Formula  Space group  Functional  Remark  Result  experimental value
cubic GaP(100)/B1 LiF(100)  -  r²SCAN+rVV10  -  interfacial work of separation 0.390 J/m²; shortest interfacial contact distance 2.18 Å; interface dipole potential step ΔV 1.53 eV  -
cubic LuPd(110)/SiO2(100) [P4_12_12]  -  r²SCAN+rVV10  -  shortest interfacial contact distance 2.11 Å  -
interface of Ag0.5K0.5NbO3 with SrTiO3, (001) orientation, at the in-plane lattice constant of KTa0.5Sb0.5O3  -  a dielectric-dependent hybrid + spin-orbit coupling  -  VBM of Ag0.5K0.5NbO3 relative to SrTiO3 0.122 eV; calculated bandgap of Ag0.5K0.5NbO3 2.71 eV; calculated bandgap of SrTiO3 3.38 eV  -
orthorhombic KAs(001)/tetragonal FeF2(001) interface, lattice match 2  -  r²SCAN+rVV10 with HSE06 band edges  -  VBM of KAs relative to FeF2 0.621 eV; CBM of KAs relative to FeF2 -1.74 eV  -
cubic TaN(100)/cubic ScAuSn(110)  -  r²SCAN+rVV10  -  shortest interfacial contact distance 2.29 Å; interface dipole potential step ΔV -1.38 eV  -
orthorhombic CaNb2O4(010)/tetragonal KAlF4(102) interface  -  r²SCAN+rVV10 with HSE06 band edges  -  VBM of CaNb2O4 relative to KAlF4 8.70 eV; CBM of CaNb2O4 relative to KAlF4 1.10 eV  -
tetragonal Sc4PdPt2  I4/mmm, tetragonal  GGA-PBEsol  -  average volume per atom 18 A^3/atom  -
antifluorite Na2O(110)/orthorhombic AlInN2(100) [wurtzite (11-20)]  -  r²SCAN+rVV10  -  interfacial work of separation 1.90 J/m²; shortest interfacial contact distance 1.78 Å; interface dipole potential step ΔV -2.63 eV  -
TiAl on InP(001)  -  r²SCAN with HSE06 band edges  this method failed a lab check: a barrier's change between two contacts on one III–V crystal; this method failed a lab check: a barrier's change between two nitrides or other such compounds on Si or Ge  Schottky barrier height for electrons 0.150 eV; Schottky barrier height for holes 1.19 eV  -
face-centered cubic Al(111)/monoclinic Mg3P2O8(011) interface  -  r²SCAN+rVV10 with HSE06 band edges  this method failed a lab check: a barrier's change between two metals on one substrate  Schottky barrier height for electrons 2.06 eV; Schottky barrier height for holes 5.19 eV  -
t-ZrO2(001)/cubic RuSe2(100)  -  r²SCAN+rVV10  -  interfacial work of separation 0.852 J/m²; shortest interfacial contact distance 2.24 Å; interface dipole potential step ΔV 0.156 eV  -
B3 AlSb(110)/proustite Ag3AsS3(11-20) interface  -  r²SCAN+rVV10 with HSE06 band edges  -  VBM of AlSb relative to Ag3AsS3 0.735 eV; CBM of AlSb relative to Ag3AsS3 0.512 eV  -
cubic SrZrO3(110)/trigonal SrMg2Sb2(0001) interface  -  r²SCAN+rVV10 with HSE06 band edges  -  VBM of SrZrO3 relative to SrMg2Sb2 -3.60 eV; CBM of SrZrO3 relative to SrMg2Sb2 -0.0430 eV  -
double perovskite Sr2ZnMoO6  I4/m, tetragonal  r²SCAN  -  average volume per atom 12 A^3/atom  volume = 12.46 Å³/atom (diffraction)
cubic LaMg2(100)/tetragonal Ba3In2O6(001)  -  r²SCAN+rVV10  -  shortest interfacial contact distance 1.90 Å; interface dipole potential step ΔV 0.749 eV  -
2D heterostructure GaSe/BiI3  -  r²SCAN+rVV10  -  adhesion energy 9.98 meV/Å^2; interface spacing 3.65 Å; potential step due to the interface dipole 0.00960 eV  -
monoclinic Zn3Mo2O9(001)/tetragonal CuInSe2(101)  -  r²SCAN+rVV10  -  interfacial work of separation 0.489 J/m²; shortest interfacial contact distance 2.17 Å; interface dipole potential step ΔV -0.108 eV  -
rhombohedral Tl2O(0001)/rhombohedral RbErS2(0001)  -  r²SCAN+rVV10  -  interfacial work of separation 0.233 J/m²; shortest interfacial contact distance 3.62 Å; interface dipole potential step ΔV 2.21 eV  -
monoclinic La2SiO5(100)/hexagonal CdSe(11-20)  -  r²SCAN+rVV10  -  interfacial work of separation 0.748 J/m²; shortest interfacial contact distance 2.35 Å; interface dipole potential step ΔV -1.90 eV  -
cubic BaSr7Ti8O24  Pm-3m, cubic  r²SCAN  -  total magnetic moment per atom 0.0 μB/atom  -
CsCl-type PrMg(100)/enargite-type Cu3PSe4(010)  -  r²SCAN+rVV10  -  shortest interfacial contact distance 2.63 Å; interface dipole potential step ΔV -2.12 eV  -
tetragonal BaTe2(101)/cubic InP(110)  -  r²SCAN+rVV10  -  interfacial work of separation 0.724 J/m²; shortest interfacial contact distance 2.56 Å; interface dipole potential step ΔV -0.667 eV  -
TiSi2 contact on BAs(001)  -  r²SCAN with HSE06 band edges  this method failed a lab check: a barrier's change between two contacts on one III–V crystal; this method failed a lab check: a barrier's change between two nitrides or other such compounds on Si or Ge  Schottky barrier height for electrons 1.27 eV; Schottky barrier height for holes 0.489 eV  -
cubic RuSe2(100)/cubic MgAl2O4(100)  -  r²SCAN+rVV10  -  shortest interfacial contact distance 2.12 Å  -